First-principles data

Crystal & Space group & System & Theory & Remark & Result & measured \\
\hline
ScAu$_2$ & I4/mmm & - & PBE0 & - & lattice constant a 3.525 Å; lattice constant c 8.847 Å & a = 3.508, c = 8.725 Å (MoSi2 type) \\
L21 Pd$_2$HfAl & - & - & PBE & - & longitudinal speed of sound 4.15 km/s; transverse speed of sound 1.33 km/s; Debye temperature 177 K & Debye temperature 177 K (cubic Heusler, calorimetric, heat capacity) \\
rock-salt niobium monocarbide & Fm$\bar{3}$m & - & PBE+D3 & - & lattice constant a 4.450 Å & a = 4.469 Å (B1 (NaCl), MC_x) \\
orpiment (arsenic(III) sulfide) & - & - & r²SCAN+D3 & - & lattice constant a 4.292 Å; lattice constant b 9.631 Å; lattice constant c 12.181 Å; cell angle β 110.14 degrees & a = 4.263, b = 9.606, c = 12.184 Å (monoclinic alpha (orpiment), 300 K, P21/c setting, synchrotron powder XRD, on the paper's own axes) \\
α-cobalt iodide & P$\bar{3}$m1 & at the r2SCAN+U+rVV10 geometry & LC-ωPBE & - & calculated band gap 7.6 eV & - \\
CrB-type scandium monosilicide & Cmcm & - & MS2 & - & volume 18 Å³/atom & - \\
MnPd & Pm$\bar{3}$m & - & PBE & - & spin moment of Mn 3.78 μB & MnPd (CuAuI type, P4/mmm): ordered moment 4.4 μB (for Mn, 298 K, neutron diffraction) \\
Tl$_6$SI$_4$ & P4/mnc & - & r2SCAN & - & calculated least direct gap 1.99 eV & band gap 2.04 eV (direct) \\
hcp scandium & P6$_3$/mmc & - & B3LYP & - & elastic constant C33 129 GPa; elastic constant C44 36.8 GPa; elastic constant C66 31.3 GPa & C33 107 GPa (hexagonal, single crystal, 298 K), C44 27.7 GPa (single crystal), C66 29.8 GPa (hcp, 300 K) \\
PbCl2-type barium bromide & - & - & LDA & - & calculated band gap 3.9 eV & - \\
cadmium orthosilicate & Fddd & - & HSEsol & - & lattice constant a 5.970 Å; lattice constant b 9.759 Å; lattice constant c 11.735 Å & a = 6.011 Å (single crystal, single-crystal X-ray diffraction, on the paper's own axes) \\
orthorhombic yttrium barium copper oxide & - & - & r²SCAN+U, Reuss's bound, as under hydrostatic pressure & - & bulk modulus 116 GPa & bulk modulus 72.5 GPa (200 K, bulk YBCO with microcracks) \\
B20 iron monosilicide & - & geometry optimized at the r²SCAN-D4 level & PBEsol+U & on the structure from r²SCAN+D4 & electronic permittivity 40.1 & electronic permittivity 200 (cubic B20, single crystal, FTIR reflectivity) \\
CsNbB$_2$O$_6$ & Pmn2$_1$ & - & revPBE & - & energy of formation -2.4 eV/atom & - \\
cubic Laves phase HoRh$_2$ & - & - & PBEsol & - & energy of formation -0.8 eV/atom & - \\
OsGe2 & C2/m & - & r2SCAN & - & volume 16 Å³/atom & - \\
thallium arsenic selenide & R3m & structure relaxed with r2SCAN+rVV10 & LC-ωPBE & - & calculated band gap 4.9 eV & band gap 1.3 eV \\
CaC2-type potassium superoxide & - & - & revPBE & - & spin moment of O 0.32 μB & - \\
beta-barium orthotitanate & - & - & rev-vdW-DF2 & - & lattice constant a 6.137 Å; lattice constant b 7.671 Å; lattice constant c 11.834 Å; cell angle β 117.48 degrees & - \\
Ta$_2$AlC MAX phase & P6$_3$/mmc & - & vdW-DF2 & - & lattice constant a 3.147 Å; lattice constant c 14.081 Å & a = 3.07, c = 13.8 Å (MAX phase) \\
monoclinic sodium nickel oxide & - & - & rVV10, Reuss's bound, as under hydrostatic pressure & - & bulk modulus 112 GPa & bulk modulus 119.6 GPa (monoclinic Jahn-Teller distorted layered, 290 K, high-pressure neutron powder diffraction) \\
LiGaO2 & Pna21 & - & PBEsol & - & electronic permittivity 3.36 & electronic permittivity 3.03 (along a, by spectroscopic ellipsometry) \\
rock-salt hafnium nitride & - & - & SCAN & - & longitudinal speed of sound 6.06 km/s; transverse speed of sound 3.41 km/s; Debye temperature 494 K & Debye temperature 291 K (NaCl type, 298 K, diffraction, X-ray Debye-Waller factors) \\
CsCuS$_6$ & P$\bar{1}$ & - & revTPSS & it relaxed far from the starting structure & lattice constant a 7.271 Å; lattice constant b 12.544 Å; lattice constant c 11.184 Å; cell angle α 75.26 degrees; cell angle β 84.81 degrees; cell angle γ 79.54 degrees & - \\